With r2SCAN+D3(BJ)-ATM, we obtain for the (110) surface plane of Nb5IrRh4 [P4/mmm] (slab thickness = 8.0 Å) a theoretical bandgap energy of 0.0 eV.
Calculations on the (100) surface plane of UCu2Si2 [I4/mmm] (slab thickness = 7.8 Å) with DFT (LDA) yield a theoretical bandgap energy of 0.0 eV. As measured, bulk UCu2Si2 (I4/mmm) has a band gap of 0 eV (a metal, no gap).